Cs2SrMgI2Br4 (space group I4/mmm) by DD-r²SCANH => calculated bandgap 6.39 eV
InAl2P3 (space group I-4m2), (001) in-plane biaxial strain of +2%, no out-of-plane cell relaxation by GGA-PBEsol => calculated bandgap 1.53 eV
Mg4Al3GaAs4O4 (space group P1) by optPBE-vdW => calculated bandgap 1.05 eV
BaPt2Au4 (space group I4/mmm) by r²SCAN => calculated bandgap 0.00 eV
Ag2HgGeS3Te (space group Cm), (001) biaxial strain, ε = +3% by DFT-LDA => calculated bandgap 0.00 eV
ScAlN2 (space group R3m), 16 GPa by HSE => calculated bandgap 4.26 eV
Mo6BGe2 (space group P-31m) by HSE => calculated bandgap 0.00 eV
RuPt (space group I41/amd) by MGGAC => calculated bandgap 0.00 eV
CsTlZrF6 (space group P312) by rSCAN => calculated bandgap 5.46 eV
BaPd2Sn2 (space group C2/m), +0.8% [100] uniaxial strain by optB88-vdW => calculated bandgap 0.00 eV
RbTl2NbSe4 (space group I-42m) by PBEsol+DMFT => calculated bandgap 2.12 eV
MgTe (space group F-43m), -1.2% [110] uniaxial strain by vdW-DF => calculated bandgap 2.49 eV; vs expt.: unstrained MgTe (F-43m): band gap 3.6 eV